DFT results

Formula & Space group & Theory & Theoretical band gap [eV] & experiment \\
\hline
Cs₃MgH₅ & P4/mmm, No. 123 & DFT-r2SCAN & 2.91 & - \\
KGaI₂ & Cmcm, No. 63 & DFT-HSE06 & 2.59 & - \\
PbTiO₄ & P2₁2₁2, No. 18 & DFT-r2SCAN & 1.95 & - \\
lithium hafnate & C2/m, No. 12 & DFT-HSE06 & 6.25 & - \\
orthorhombic BiSbSe₃ & Pnma, No. 62 & r2SCAN+rVV10 & 1.07 & - \\
triclinic magnesium pyroborate & - & DD-r2SCANH & 9.51 & - \\
LiNpO₄ & Cmmm, No. 65 & DD-r2SCANH with spin-orbit coupling & 2.59 & - \\
Gd₂Mg₂Ni₂Cd & Cmmm, No. 65 & DFT-r2SCAN & 0.00 & - \\
lithium antimonate & C2/m, No. 12 & DFT-HSE06 & 4.70 & - \\
thorium nitride fluoride & R3̄m, No. 166 & DD-r2SCANH with spin-orbit coupling & 3.89 & band gap = 3.0 eV (approximate experimental value) \\
Mg2Au3TaO6 & C2/m & DFT-HSE06 & 1.94 & - \\
thallium(III) chloride & R3̄c, No. 167 & DFT-HSE06 & 1.98 & - \\
ZrTe2Se & P21/m & r2SCAN+rVV10 & 0.00 & - \\
ThPt₃Al₂ & P6/mmm, No. 191 & r2SCAN+rVV10 & 0.00 & - \\
Pd₄In & I4/m, No. 87 & DFT-r2SCAN & 0.00 & - \\
PbThI6 & P-31c & DFT-HSE06 & 2.94 & - \\
LiNbO3-type PbZnO₃ & - & DFT-HSE06 & 1.20 & - \\
Sr₃LaRhO₆ & R3̄c, No. 167 & DFT-r2SCAN & 2.30 & - \\
scandium oxysulfide & P3̄m1, No. 164 & DFT-HSE06 & 3.19 & - \\
K6CuAsO2 & C2/m & DD-r2SCANH with spin-orbit coupling & 2.16 & - \\
sodium tetrafluoroaluminate & Cmcm, No. 63 & DD-r2SCANH & 13.77 & - \\
Pb2I3Br & R3m & DFT-HSE06 & 3.11 & - \\
Tl2Ti2O7 & Fd-3m & DFT-HSE06 & 0.63 & - \\
15R-zinc sulfide & - & DFT-HSE06 & 3.34 & ZnS (β (cubic)): band gap = 3.6 eV (direct) \\